DFT results

crystal  symmetry  system  theory  remark  result  measured
Co2 Fe5  Fmmm, #69  (001)-plane biaxial strain: +2.4%  EAM (force field)  -  volume per atom 11.9 Å3/atom  -
Nb1 Ru2  Fd-3m, #227  -  AM05  -  calculated Eg 0.00 eV  -
Co2 Ni1 Sn1  F-43m, #216  -  LDA  -  volume per atom 12.1 Å3/atom  -
Co3 Fe2 Ni3  P-4m2, #115  -  MS2  -  calculated Eg 0.00 eV  -
C2 Ru1 W1  P3m1, #156  -  PBE  -  volume per atom 12.4 Å3/atom  -
TaSe2  -  sheet, +1.5% uniaxial strain along a shortest lattice vector  r2SCAN  -  lowest ω_opt(Γ) (< 0 if imaginary) 133.8 cm^-1  -
B4 V3  Immm, #71  (010)-plane biaxial strain: +2%  LDA  -  N(E) within ~0.2 eV of EF 0.420 states/eV per atom  -
Co1 Fe3 Pt3  Cm, #8  -  PET-OMat-S (machine-learned potential)  -  E_f -0.13 eV per atom  -
As4 Hf1 Ir3 Rh3  Amm2, #38  (100)-plane biaxial strain: +2%  rev-vdW-DF2  -  volume per atom 16.1 Å3/atom  -
K1 Nb1 O2 S1  P4mm, #99  -  PBE  -  lattice parameter a 3.849 Å; length of lattice vector c 6.407 Å; volumetric mass density 3.431 g/cm³; average nearest-neighbor distance ⟨dNN⟩ 2.207 Å; shortest K–neighbor distance in the first coordination shell 2.826 Å; longest K–neighbour distance in the first coordination sphere 3.153 Å  -
N4 Nb2 Ta1 Zr1  P-6m2, #187  +1.5% [0001] uniaxial strain  r2SCAN  -  volume per atom 11.1 Å3/atom  -
ordered Ge0.25Si0.75O2  Immm, #71  (010)-plane biaxial strain: +1.5%  PBEsol  without LO-TO splitting  maximum zone-center phonon frequency (no LO-TO splitting) 874 cm^-1  -
Y2GeSiO7  Cm  -  SevenNet-0+D3(BJ) (machine-learned potential)  without LO-TO splitting  maximum zone-center phonon frequency (no LO-TO splitting) 996 cm^-1  -
Co3 In1 Pb1 S2  R-3m, #166  -  PET-OMat-S (machine-learned potential)  -  E_f -0.27 eV per atom  -
Co2NBr  P-4m2  -  PBEsol  doubtful  N(E) within ~0.2 eV of EF 0.851 states/eV per atom  -
Ti4C3  R3m  +2% uniaxial strain along [0001]  GFN1-xTB (tight binding)  -  volume per atom 11.2 Å3/atom  -
Mg2 S1 Te3 Zn2  Pm, #6  -  PBEsol  -  lattice parameter a 7.362 Å; unit cell dimension b 4.272 Å; length of lattice vector c 7.508 Å; volumetric mass density 4.415 g/cm³; average nearest-neighbor distance ⟨dNN⟩ 2.549 Å; β (conventional cell) 108.8 °  -
HfZrTi2Si4  Pm  -0.5% biaxial strain in the (001) plane  PBE  -  N(E) within ~0.2 eV of EF 0.298 states/eV per atom; ΔE vs. the undeformed cell 0.732 meV atom⁻¹; direction-averaged in-plane stress σip (positive for tension) -1.357 GPa  -
PdPt2Si3  P4mm  -  SevenNet-l3i5 (machine-learned potential)  -  volume per atom 14.8 Å3/atom  -
Cd3 Cu3 Ti1 V1  P4mm, #99  -  PBEsol  -  volume per atom 15.5 Å3/atom  -
Cl4 Cu1 Hg1  P-4m2, #115  -  r2SCAN  -  magnetization M 0.17 Bohr magnetons per atom  -
diamond (C)  -  -  LDA  -  volume per atom 5.6 Å3/atom  volume = 5.67 Å³/atom (303 K, diffraction)
CaAl2ZrO6  P4/mmm  -  PBE  -  lowest ω_opt(Γ) (< 0 if imaginary) -241.2 cm^-1  -
Al6 As1 P3 Sb2  Pm, #6  -  revPBE  doubtful  conduction-band effective mass 0.35 mₑ  -
Co8GeSi3  Pm  -  PBEsol  -  E_f -0.45 eV per atom  -
Cd1 Pb2 S2 Se1  P3m1, #156  -  PET-MAD-S 1.6 (machine-learned potential)  -  volume per atom 25.3 Å3/atom  -
ordered TaAs1.5P0.5  Cm, #8  +2% [001] uniaxial strain  PET-OMat-S (machine-learned potential)  -  ΔE vs. the undeformed cell 4.655 meV atom⁻¹; σ_uniaxial (tensile > 0) 4.070 GPa  -
Ba6 Li1 N2 Na1  P-6m2, #187  -  RPBE  without LO-TO splitting  maximum zone-center phonon frequency (no LO-TO splitting) 380 cm^-1  -
HfZrTi2N4  Pmmm  +1.6% biaxial strain in the (010) plane, other dimensions held  PBE  -  N(E) within ~0.2 eV of EF 0.432 states/eV per atom; ΔE vs. the undeformed cell 10.71 meV atom⁻¹; direction-averaged in-plane stress σip (positive for tension) 9.616 GPa  -
Hf1 Ni1 Sb1  Pnma, #62  -  PBE  -  magnetization M 0.00 Bohr magnetons per atom  -
ordered GeS0.5Se0.5  Pmn2_1, #31  (010)-plane biaxial strain: +2.4%  rev-vdW-DF2  doubtful  hole effective mass mh* harmonically averaged over directions 1.159 mₑ  -
Pb2ZrSnO6  P4mm  -  PBE  doubtful  length of lattice vector c 8.392 Å  -